DFT results

Within PBEsol+DMFT, rhombohedral bismuth ferrite (R3c) ((0001) in-plane biaxial strain of -2%) is found to have a highest long-lived on-site d-electron moment in the paramagnetic (PM) phase of 4.670 Bohr magnetons and a largest instantaneous d-shell moment m_inst of 4.700 Bohr magnetons.
Within SCAN+rVV10, SrAg3Ga2 (P6/mmm) is found to have an atomic volume of 20.2 Å³ per atom.
Within GGA-PBEsol, alpha-molybdenum monoboride is found to have an atomic volume of 10.2 Å³ per atom. When it is measured, the volume is 10.23 Å³/atom (diffraction).
Ti4C2AsP (P-6m2) (on the lattice of Ti4C2SbP) was studied in GGA-PBEsol, where its density of electronic states g(E) within roughly 0.2 eV on either side of the Fermi level equals 0.593 states/eV per atom.